Ca4N2ClI (R-3m) by GAM -> lowest optical phonon at the zone centre (negative if imaginary) 52.63 cm⁻¹, mean electronic relative permittivity 5.024, long-wavelength refractive index (mean over directions) 2.241, birefringence (extraordinary less ordinary index) -0.074
IrRhCdAl (F-43m) by LDA+SOC -> elastic constant C44 92.41 GPa, Poisson's ratio (Hill average) 0.342, longitudinal speed of sound in a polycrystal 5.054 km/s, transverse speed of sound in a polycrystal 2.475 km/s, elastic Debye temperature 340.4 K
GaS (gallium(II) sulfide) (R-3m), -3% uniaxial strain along [11-20], other dimensions held by revPBE0 -> calculated smallest direct gap 3.731 eV; vs experimental value: GaS (3-layer polytype, R-3m): band gap = 2.55 eV (film, room-temperature photoluminescence)
Sn3PO4F3 (P1), on the lattice of Ge3PO4F3 by DFT (PBEsol) (remark: without LO-TO splitting) -> highest zone-center phonon frequency 1037 cm-1; vs experimental value: unstrained Sn3PO4F3 (R3): highest zone-centre phonon = 1058 cm⁻¹ (powder, FTIR absorption in KBr)
BaMg2ZnGa (I4mm) by DFT (PBEsol) -> volume 25.1 Å³/atom
TiNb2N (P4/nmm), on the lattice of HfNb2N by r²SCAN+SOC -> density of states within about 0.2 eV of the Fermi level 0.677 states/eV per atom
ZnP2 (zinc diphosphide) (Pna2_1) by DD-RSH-CAM -> calculated band gap 2.16 eV; vs experimental value: ZnP2 (P43212): band gap = 2.1 eV (single crystal, indirect gap)
Na2SnO3 (sodium stannate) (C2/c) by AM05 -> mean electronic relative permittivity 3.003, long-wavelength refractive index (mean over directions) 1.733
Nb2VMn3 (P4/mmm), +1% biaxial strain in the (110) plane by r2SCAN meta-GGA -> density of states within about 0.2 eV of the Fermi level 0.294 states/eV per atom, energy relative to the unstrained cell 3.197 meV/atom, mean in-plane stress, positive in tension 3.775 GPa
CoBiS (Pmn21) by DFT (PBEsol) -> elastic Debye temperature 331.9 K
C16 Zr2Ni, +2.25% uniaxial strain along [110] by DFT (PBEsol) (remark: without LO-TO splitting) -> highest zone-center phonon frequency 227 cm-1
In3GaSe4 (R3m), -0.8% uniaxial strain along [11-20] by HSE06+D3(BJ) -> volume 26.8 Å³/atom
TiMnGa (I4mm) by DFT (PBEsol) -> density 7.200 g/cm³, mean distance to the nearest neighbour 2.527 Å, lattice constant a 3.083 Å, lattice constant c 8.373 Å, mean distance from the Ti site to its 14 nearest neighbours 2.762 Å
Ca2CdO3 (Immm) by vdW-DF3-opt2 (remark: without LO-TO splitting) -> highest zone-center phonon frequency 722 cm-1
double perovskite Ba2CdWO6 (Fm-3m) by DFT (PBEsol) -> static dielectric constant 42.2
Hf3MoRu2 (P4/mmm) by r2SCAN meta-GGA (remark: doubtful) -> density of states within about 0.2 eV of the Fermi level 0.629 states/eV per atom
YCuOSe (P4/nmm), at 5 GPa by r2SCAN meta-GGA -> lowest optical phonon at the zone centre (negative if imaginary) 72.33 cm⁻¹
Ag3TiAl4 (P4/mmm) by r²SCAN+rVV10 -> calculated band gap 0.00 eV
CdZn3SiO6 (R3m) by vdW-DF2 -> volume 12.5 Å³/atom
SnB2TiS6 (R-3) by DFT (PBEsol) (remark: without LO-TO splitting) -> highest zone-center phonon frequency 814 cm-1
BaCaZnP2 (Cmc2_1) by DFT (PBEsol) -> formation energy -1.01 eV/atom
La2AlSi (Amm2) by MACE-MPA-0 (machine-learned potential) -> formation energy -0.60 eV/atom
Ba2HfZrSi2O10 (P-1) by OFR2 (remark: doubtful: the cell and its end members may not have kept one structure) -> energy of mixing from BaHfSiO5 and BaZrSiO5 in the C2/c structure -10.14 meV/atom
Al2SSe2 (Cc) by DFT-LDA -> calculated band gap 2.32 eV